C4H4CuN2O4Re (P21/c): theory against experiment

Volume
- calculated, r2SCAN+rVV10: 11.53 Å³/atom
- lab: 12.24 Å³/atom (193 K, diffraction)